Simulation summary

compound & space group & system & method & remark & result & experimental value \\
\hline
AgAlSe2 (silver aluminum selenide) & P-4m2 & - & AFQMC & - & cohesive energy (E_coh) 3.639 eV per atom & - \\
Sr5MgS6 & C2/m & uniaxially strained by +2.4% along [010] & hybrid DFT (HSE06) & - & a-axis length 7.206 angstrom; unit cell dimension b 12.86 angstrom; c 7.195 angstrom; calculated density 3.466 g/cc; mean NN distance 2.868 angstrom; distance from magnesium to the closest atom in its first coordination shell 2.755 angstrom & - \\
Sc2Cd2C & R-3m & - & DFT (PBEsol) & without LO-TO splitting & highest Γ-point phonon frequency 493 cm⁻¹ & - \\
Zr3Ti3C4 & C2 & - & DFT (r2SCAN) & - & λ 0.546; 300 K electron mean free path 2.414 nm & - \\
Y2NiIn & P4/mmm & - & LDA (VWN)+SOC & doubtful & ⟨vF⟩ 4.078 10⁵ m/s & - \\
ScAlCl6 & C2 & - & DD-r²SCANH+SOC & - & calculated min. direct gap 7.207 eV & - \\
RbMgSbBr6 & P312 & - & DFT (PBEsol) & - & V/N 36 Å³/atom & - \\
Co6N & P-31m & - & MACE-MPA-0 (machine-learned potential) & - & G_VRH 88.36 GPa; E_Hill 228.0 GPa; single-crystal elastic constant C11 310.9 GPa; single-crystal elastic constant C12 126.8 GPa; single-crystal elastic constant C13 108.9 GPa; single-crystal elastic constant C33 320.5 GPa & - \\
Ga3AlB3N7 & R3m & - & PET-OMAD-S (machine-learned potential) & - & V/N 9 Å³/atom & - \\
AlVO4 (aluminum vanadate) & F-43m & +1% (001) biaxial strain & MS2 & - & V/N 21 Å³/atom & - \\
SnSe (tin selenide) & Fmm2 & - & r²SCAN+rVV10 & - & calculated band gap 0.0 eV & SnSe (Pnma): band gap 0.88 eV (polycrystal, 95% dense, UV-Vis-NIR reflectance) \\
NbVMo2 & F-43m & - & DFT (PBEsol) & - & resistivity ρ at 300 K 6 μΩ cm & - \\